DFT results

stibnite antimony trisulfide (Pnma, #62) by AMSET (on r2SCAN's bands) => electron mobility μn in the solar cell 30.7 cm²/(V s), μh in the photovoltaic cell 10.7 cm²/(V s)
Ti3CO2 (Fddd, #70) by DFT (r2SCAN) => crystal density 5.23 g/cm³, energy above the lowest-energy combination of other phases 51 meV atom⁻¹, cohesion energy 6.75 eV per atom, total density of states (TDOS) at EF 0.40 per eV per atom
yttrium zinc germanide (YZnGe) (P63/mmc, #194), (10-13) surface by DFT (r2SCAN) => surface energy per unit area 1.31 J/m2
Rb2HfF6 (rubidium hexafluorohafnate) (P-3m1, #164) by DFT (r2SCAN) => V/N 17.1 A^3/atom [experiment: volume = 17.43 Å³/atom (diffraction)]
CuNi2O4 (Fd-3m) by DFT (r2SCAN) => magnetic moment 0.14 μB/atom
OsAl2 (I4/mmm), temperature: 300 by Boltzmann equation in r2SCAN => mean κ_lat at T = 300 K obtained by solving the phonon Boltzmann equation with r2SCAN force constants 23.15 W m⁻¹ K⁻¹, lattice thermal conductivity along the least conductive direction at 300 K (BTE, r2SCAN) 22.76 W m⁻¹ K⁻¹, ratio of κL in the most conductive direction to that in the least conductive at 300 K (Boltzmann transport, r²SCAN) 1.03, mean relative spectral width of the phonon modes at 300 K from Boltzmann transport theory at the r²SCAN level 0.80 %, fraction of the phonon thermal conductivity carried by interband tunneling at 300 K (r2SCAN BTE) 0.00 %
GaGeO3 (P-31m, #162) by the RPA on the bulk modulus (on r2SCAN's orbitals) => RPA bulk modulus 142 GPa
brannerite-type MnV2O6 (C2/m) by r2SCAN+U+rVV10 (remark: the magnetic order is undecided) => max. atomic moment 4.07 Bohr magnetons, saturation magnetisation μ_0M_s 0.59 T, ferromagnetic stabilization energy relative to the lowest competing magnetic order 0.0 meV per magnetic atom